Simulation summary

We ran PBE0@PBE on the 2H-aluminum monophosphide (10-10) surface (13.4 Å slab) and found that its ionization potential is 6.52 eV. We ran HSE06 on the NaCl-type calcium monotelluride (110) surface (6.7 Å slab) and found that its calculated band gap is 1.67 eV. When bulk CaTe (Fm-3m) is measured, the optical gap is 4.1 eV. We ran PW91 on NbTaLi2O6 (R3) and found that its calculated band gap is 4.16 eV. We ran LDA on substitutional K on the Ag site (KAg) in AgLiCl2 (I4_1/amd) (substitution level 1/8) and found that its lattice constant a is 5.276 Å, its lattice constant c is 10.47 Å, its mean distance from the doped site to its 6 nearest neighbours is 2.804 Å and its change in volume per atom is 2.662 %. We ran MACE-MPA-0 (machine-learned potential) on ZnCd2MgS3O (Pm) and found that its transverse speed of sound in a polycrystal is 2.042 km/s and its elastic Debye temperature is 243.7 K. We ran PBE on Ba4H3FCl4 (I-42m) and found that its volume is 23.9 Å³ per atom. When the titanium monosilicide (100) surface (Cmmm) (10.9 Å slab) is calculated with RPBE, the work function is 3.76 eV. When AlBN2 (Cm) is calculated with PBEsol, the formation energy is -1.12 eV per atom. When GeSi3 (P2/m) is calculated with PBE, the shortest distance between two atoms other than H is 2.344 Å. When the hcp copper (10-11) surface (9.8 Å slab) is calculated with PBEsol, the density of states within about 0.2 eV of the Fermi level is 0.331 states/eV per atom. When Ba substituting for La in La2GaAlO6 (R-3) (1 in 6) is calculated with HSE06 (remark: doubtful), the net spin moment of the cell is 1 μB and the largest spin moment on one atom is 0.196 μB. When C substituting for N (site 1 of 3) in Ga4Al2N3P3 (P3m1) (16.7% C) is calculated with PBEsol, the lattice constant a is 3.458 Å, the lattice constant c is 17.61 Å, the mean distance from the doped site to its 4 nearest neighbours is 2.029 Å and the change in volume per atom is 0.428 %. When the polar orthorhombic zirconium(IV) oxide (100) surface (7.9 Å slab) is calculated with LDA (remark: doubtful: it includes the strain energy of another functional's geometry), the surface energy is 1.66 J/m². When ZrO2 (monoclinic, P21/c) is measured, the mean surface energy is 3.4 J/m² (surface enthalpy, anhydrous surface, averaged over facets, calorimetry on nanoparticles). When a neutral Mg vacancy (VMg) (site 4 of 4) in Mg8Ca3Sr (P3m1) (periodic cell with 36 atoms) is calculated with PBEsol, the density of states within about 0.4 eV of the Fermi level is 0.706 states/eV per atom. We ran LDA on the Ge3Si (10-11) surface (R-3m) (3.4-Å-thick slab passivated with hydrogen) and found that its calculated smallest direct gap is 1.976 eV. We ran PBEsol on a neutral Zr vacancy (VZr) in Zr3C2 (R-3c) (carbon-rich, 30 atoms/cell) and found that its formation energy is 4.28 eV. We ran PBEsol on the (010) surface of Fe5Co (Cmmm) (6.0 Å film) and found that its mean distance to the nearest neighbour is 2.413 Å, its distance between the film's outermost nuclei is 3.961 Å and its shortest distance between two atoms is 2.405 Å. When Si2Ge5C (P3m1) is calculated with MS2, the density of states within about 0.4 eV of the Fermi level is 0.086 states/eV per atom. When SnSiO4 (Cmmm) is calculated with PBE, the shear modulus (Hill average) is 121.5 GPa and the Young's modulus (Hill average) is 308.2 GPa. When Mn substituting for Co in Ta4Co2N (Fd-3m) (1 in 8) is calculated with SevenNet-0 (machine-learned potential), the substitution energy is 0.06 eV. When PdAgLiH2 (Cmcm) is calculated with PBEsol (remark: doubtful: it includes the strain energy of another functional's geometry), the energy of mixing from Li2PdH2 and Ag2PdH2 in the I4/mmm structure is -19.29 meV/atom. When a neutral H interstitial defect (H_i) in fcc zirconium (27-atom supercell, referenced to the pure elements) is calculated with SevenNet-l3i5 (machine-learned potential), the formation energy is -0.35 eV. We ran LDA on a neutral Li interstitial defect (Li_i) in orthorhombic perovskite potassium metaniobate (30-atom supercell, referenced to the pure elements) (remark: doubtful: it includes the strain energy of another functional's geometry) and found that its formation energy is -0.94 eV. When Pb substituting for In (next to 3 As and 1 P) in InGaPAs (P3m1) (1 in 8) is calculated with PBEsol, the lattice constant a is 4.078 Å, the lattice constant c is 13.51 Å, the mean distance from the doped site to its 4 nearest neighbours is 2.681 Å and the change in volume per atom is 1.191 %. We ran PBE on HT-lithium cobalt dioxide and found that its lattice constant a is 2.849 Å, its lattice constant c is 14.03 Å, its density is 4.945 g/cm³, its mean distance to the nearest neighbour is 1.977 Å and its shortest distance between two atoms is 1.933 Å. As measured, LiCoO2 (R-3m) has a = 2.817, c = 14.059 Å (powder) and a density of 5.1 g/cm³ (α-NaFeO2 type, theoretical (X-ray) density). When the D022 vanadium trialuminide (100) surface (5.7 Å slab) is calculated with r2SCAN (remark: doubtful: it includes the strain energy of another functional's geometry), the surface energy is 2.02 J/m². When a (110)-cut slab of iron rhodium (thickness ~11 Å, Mg replacing the outermost Fe atoms) is calculated with PBE (remark: doubtful), the density of states within about 0.2 eV of the Fermi level is 0.639 states/eV per atom. We ran PBEsol on the SnPd2Ge (100) surface (Pmn2_1) (5.4 Å slab) (remark: doubtful: it includes the strain energy of another functional's geometry) and found that its surface energy is 1.31 J/m². When substitutional Bi on the Te site (BiTe) in HfSTe (P3m1) (substitution level 1/9) is calculated with LDA, the density of states within about 0.4 eV of the Fermi level is 0.301 states/eV per atom. We ran WC on substitutional N on the O site (NO) (site 3 of 6) in GaAl3O6 (Cm) (substitution level 1/24) (remark: doubtful: it includes the strain energy of another functional's geometry) and found that its substitution energy is 5.23 eV. When GaLa6As (P4/mmm) is calculated with RPBE+D3, the calculated band gap is 0.00 eV. When Al4Ga2InScP8 (Pm) is calculated with PET-OMat-S+D3(BJ) (machine-learned potential), the bulk modulus is 79 GPa.